With DFT-r2SCAN, we obtain for strontium hafnium iron oxide (Sr2HfFeO6) (Fm-3m, #225) (-0.8% biaxial strain in the (001) plane) (remark: doubtful) a magnetic moment of 0.2 μB per atom.

Calculations on CsCl-type PdMg (Pm-3m, #221) with PET-MAD-S 1.6 (machine-learned potential) yield a volume of 16 Å³ per atom. In experiments on it, the volume is 15.78 Å³/atom (diffraction).

Calculations on W2Ta2SSe7 (P3m1) with rev-vdW-DF2 yield a volume of 21 Å³ per atom.

Calculations on barium titanium manganese oxide (Ba4Ti2MnO10) (I4/mmm, #139) with DFT-r2SCAN yield a magnetic moment of 0.2 μB per atom.

Calculations on Al4Se3S (P3m1, #156) with PBE+rVV10L (remark: doubtful: it includes the strain energy of another functional's geometry) yield a formation energy of -0.7 eV per atom.

Calculations on magnesium cadmium telluride (MgCd3Te4) (Amm2, #38) with DFT-r2SCAN yield a hole mass (harmonic mean over directions) of 0.263 m_e.

With DFT-r2SCAN, we obtain for Pb2ZrTiO6 (P4mm) (remark: doubtful) an electron effective mass of 1.01 electron masses.

Calculations on barium cobalt molybdenum oxide (Ba2CoMoO6) (P4/mmm, #123) with DFT-PBEsol yield a formation energy of -2.3 eV per atom.

With DFT-PBE, we obtain for lithium scandium sulfide (LiScS2) (R-3m, #166) (-1% biaxial strain in the (0001) plane) (remark: without LO-TO splitting) a highest zone-center phonon of 374 cm⁻¹.

Calculations on In3GaSb4 (R3m) with DFT-PBEsol yield a density of states within about 0.2 eV of the Fermi level of 0.045 states/eV per atom.

Calculations on intermetallic PdNiCu4Ga4 (P4mm, #99) with DFT-PBE (remark: doubtful: the k-mesh, or the interpolation on it, may be too coarse) yield a density of states within about 0.2 eV of the Fermi level of 0.390 states/eV per atom.

With DFT (LDA), we obtain for intermetallic MgAg2 (Immm, #71) (-2.25% uniaxial strain along [001], other dimensions held) a lowest optical phonon at the zone centre (negative if imaginary) of 117.5 cm⁻¹.

With DFT-PBE, we obtain for scandium gallium aluminum oxide (Sc2GaAlO6) (Cm, #8) (remark: doubtful: it includes the strain energy of another functional's geometry) a formation energy of -2.9 eV per atom.

With GFN1-xTB (tight binding), we obtain for GeSi3 (R3m, #160) a computed smallest direct gap of 0.969 eV.

With SevenNet-l3i5 (machine-learned potential), we obtain for In2PAs (P-4m2) (at 2 GPa) a volume of 27 Å³ per atom.

Calculations on Al3B5N8 (Imm2, #44) (at 4.5 GPa) with rev-vdW-DF2 yield an electron effective mass of 0.81 electron masses.